Computed values

LDA+U gives lithium iron phosphate (R-3) (remark: not the ground state) a calculated E_g of 0.0 eV.

PET-MAD-S 1.6 (machine-learned potential) predicts that In2AlNAs2 (Imm2) has a wavenumber of the lowest-lying optical phonon at the Brillouin zone centre (negative if imaginary) of 51.31 cm⁻¹.

PBEsol gives Sn3Ge3N8 (Pm) (remark: doubtful) a harmonic average of the effective mass of holes over crystal directions of 2.576 mₑ.

r2SCAN predicts that B2PN (P-4m2) ((001) plane strained biaxially by -1.6%) has a harmonic average of the effective mass of holes over crystal directions of 0.258 mₑ, a strain-induced change in total energy of 7.651 meV/atom and a mean in-plane stress σ_∥ (positive = tensile) of -8.707 GPa.

LDA predicts that Sr2ZrHfO6 (P4/mmm) has an E_f of -3.7 eV per atom.

r2SCAN gives Ta3VN4O4 (Cm) an average distance from the V site to its 6 nearest neighbors of 2.032 Å.

r2SCAN gives brownmillerite-type Sr2In2O5 ([100] axis strained uniaxially by -0.8%) an a of 15.76 Å, a b-axis lattice constant of 6.098 Å, a length of lattice vector c of 5.860 Å, a ρ of 5.718 g/cc, an average nearest-neighbor distance of 2.168 Å and a shortest Sr–X distance (X in the first shell) of 2.481 Å. In the lab, Sr2In2O5 (Ima2) shows a = 15.84, b = 6.049, c = 5.81 Å (diffraction, on the paper's own axes).

GFN1-xTB (tight binding) predicts that ZrS2 (P63/mmc) (remark: doubtful: it relaxed to a cell whose proportions differ from the given one's by over 8%) has an atomic volume of 21 Å³ per atom.

LDA predicts that GaAlBP3 (Cm) has a calculated E_g of 0.0 eV.

PBEsol predicts that GaAl2Sb3 (P3m1) (under an applied pressure of 3 GPa) has a volumetric change of -4.895 %.

PBEsol predicts that Ni20B6Sn3 (Fm-3m) ([111] axis strained uniaxially by -3%) (remark: doubtful) has a total magnetic moment per atom of 0.0 Bohr magnetons per atom.

HSE06@PBE gives Zn2SSe (P3m1) ((0001) plane strained biaxially by -4.5%) a calculated E_g of 2.4 eV.

PET-OMat-S (machine-learned potential) gives rutile-type nickel fluoride ((001) plane strained biaxially by -2.4%) a strain-induced change in total energy of 7.364 meV/atom and a mean in-plane stress σ_∥ (positive = tensile) of -4.362 GPa.

PBE gives Mo2Fe (Fmmm) ([001] axis strained uniaxially by +2%) a longest Fe–neighbour distance in the first coordination sphere of 3.127 Å and an average transverse strain of -0.536 %.

PW91 predicts that rock-salt CsF (Fm-3m) has a ν_VRH of 0.301, a longitudinal wave velocity of the polycrystalline aggregate of 2.978 km s⁻¹, a transverse sound velocity v_t of the polycrystalline aggregate of 1.587 km s⁻¹ and a Debye temperature Θ_D from the average sound velocity of 174.4 K. When it is measured, the Poisson's ratio is 0.323 (NaCl structure, polycrystal, 298 K, Voigt-Reuss-Hill average of single-crystal constants, from single-crystal elastic constants) and the Debye temperature is 245 K.

r2SCAN predicts that Pb2SSe (P3m1) has a wavenumber of the lowest-lying optical phonon at the Brillouin zone centre (negative if imaginary) of 29.49 cm⁻¹.

PBE+D3(BJ) predicts that NbMo2S3Se3 (P3m1) (+1.5% biaxial strain in the (0001) plane) has a DOS near E_F (about ±0.2 eV) of 0.295 states/eV per atom.

PBEsol gives MnFePtPd (P4mm) a DOS near E_F (about ±0.4 eV) of 0.918 states/eV per atom and a largest atomic spin magnetic moment of 3.635 μB.

SevenNet-l3i5 (machine-learned potential) predicts that FeCo5 (P-3m1) has an atomic volume of 11 Å³ per atom.

PET-MAD-S 1.6 (machine-learned potential) predicts that NaAsNBr (R3m) has a wavenumber of the lowest-lying optical phonon at the Brillouin zone centre (negative if imaginary) of 59.41 cm⁻¹.

CHGNet 0.3.0 (machine-learned potential) predicts that rocksalt lithium chloride (Fm-3m) ((001) plane strained biaxially by -2%) has a strain-induced change in total energy of 2.341 meV/atom and a mean in-plane stress σ_∥ (positive = tensile) of -1.240 GPa.

SevenNet-0 (machine-learned potential) predicts that olivine-type beryllium aluminate has an atomic volume of 8 Å³ per atom. In the lab, it shows a volume of 8.14 Å³/atom (diffraction).

PBEsol predicts that Sc2TiSiO7 (Cm) (ε = +1% along [100], all other strain components zero) has an average nearest-neighbor distance of 1.782 Å, a shortest Si–X distance (X in the first shell) of 1.635 Å and a longest Si–neighbour distance in the first coordination sphere of 1.670 Å.

MACE-MPA-0 (machine-learned potential) predicts that TaSiCSn (P3m1) (remark: without LO-TO splitting) has a highest-frequency Γ mode without LO–TO splitting of 702 cm⁻¹.

rigid-ion Morse (force field) gives α-lithium aluminate (R-3m) a wavenumber of the lowest-lying optical phonon at the Brillouin zone centre (negative if imaginary) of 297.9 cm⁻¹.

MACE-MPA-0 (machine-learned potential) predicts that ScMnO3 (R-3c) (remark: without LO-TO splitting) has a highest-frequency Γ mode without LO–TO splitting of 556 cm⁻¹.

PET-OMat-S (machine-learned potential) predicts that Si2GeSn (R3m) (+1.5% shear deformation between [11-20] and [0001]) has a strain-induced change in total energy of 0.627 meV/atom and a σ_shear of 0.525 GPa.

LDA predicts that bcc calcium (remark: doubtful: it includes the strain energy of another functional's geometry) has an energy relative to fcc of 10.93 meV/atom.

r2SCAN predicts that BaSrZr2O6 (Cmmm) (remark: doubtful: it includes the strain energy of another functional's geometry) has an energy relative to the Amm2 phase of -0.84 meV/atom.

revPBE gives CaPb2 (P6_3/mmc) (-3% (0001) biaxial strain, out-of-plane dimension fixed) a DOS near E_F (about ±0.2 eV) of 0.463 states/eV per atom, a strain-induced change in total energy of 20.31 meV/atom and a mean in-plane stress σ_∥ (positive = tensile) of -3.283 GPa.

PBE predicts that HoCoB4 (Pbam) has an a of 5.878 Å, a b-axis lattice constant of 11.39 Å and a length of lattice vector c of 3.367 Å.

PBE predicts that calcium hexaboride (Pm-3m) ([001] axis strained uniaxially by -0.75%) has a strain-induced change in total energy of 0.834 meV/atom and an applied uniaxial stress (σ > 0 for tension) of -3.249 GPa.